PBE predicts that YNbO$_{4}$ [P2$_{1}$/c] has a volume of 13.3 Å³ per atom. In the lab, YNbO4 (C2/c) shows a volume of 12.36 Å³/atom (diffraction).
rVV10 predicts that an atomically thin sheet of CoCrS$_{2}$Br$_{2}$ [Pmm2] (1-layer) has a largest spin moment on one atom of 2.571 μB.
r2SCAN+rVV10 gives GeSb2Se4 [R3m] a hole mass (harmonic mean over directions) of 0.163 m_e.
PET-MAD-S 1.6 (machine-learned potential) predicts that Ru$_{2}$Rh(001) surface [C2/c] (8.5 Å thick) has a surface energy of 2.66 J/m².
PBE gives S substituting for N (site 4 of 6) in In2GaAl3N6 [P3m1] (1 in 18) a substitution energy of 1.53 eV.
PBE gives L11 PtAg a volume of 16.4 Å³ per atom.
SCAN gives Ga substituting for Si in TaIrSi [Pnma] (25% Ga) a density of states within about 0.4 eV of the Fermi level of 0.374 states/eV per atom.
revPBE gives GeSi$_{4}$C(010) surface [Imm2] (3.7 Å thick) a density of states within about 0.2 eV of the Fermi level of 0.372 states/eV per atom.
EAM (force field) predicts that TaMo$_{2}$(001) surface [Cmcm] (9.0 Å thick) has a surface energy of 2.18 J/m².
PBE gives hcp Au (remark: doubtful) a density of states within about 0.2 eV of the Fermi level of 0.314 states/eV per atom.
MACE-MPA-0 (machine-learned potential) gives ZnSiN$_{2}$ [P3m1] (remark: without LO-TO splitting) a top optical phonon of 963 cm⁻¹.
r2SCAN gives the (001) surface of rock-salt ScN [Fm-3m] (11.2 Å film) a surface energy of 1.37 J/m².
PBE+D3(BJ) gives an atomically thin sheet of WSSe [Cm] (2-layer stack) a cleavage energy of 0.57 J/m².
RPBE predicts that ordered AlP$_{0.2}$As$_{0.8}$(100) surface [Imm2] (8.0 Å thick) (remark: doubtful: it includes the strain energy of another functional's geometry) has a surface energy of 0.69 J/m².
rSCAN gives orthorhombic CaCl$_{2}$(001) surface [Pnnm] (8.2 Å thick) a theoretical band gap of 5.81 eV. In experiments on bulk CaCl2 (Pnnm), the band gap is 10.5 eV (single crystal, XPS and quantum yield).
SevenNet-l3i5 (machine-learned potential) predicts that Pd$_{2}$LiBi(110) surface [Fm$\bar{3}$m] (9.1 Å thick) has a surface energy of 0.35 J/m².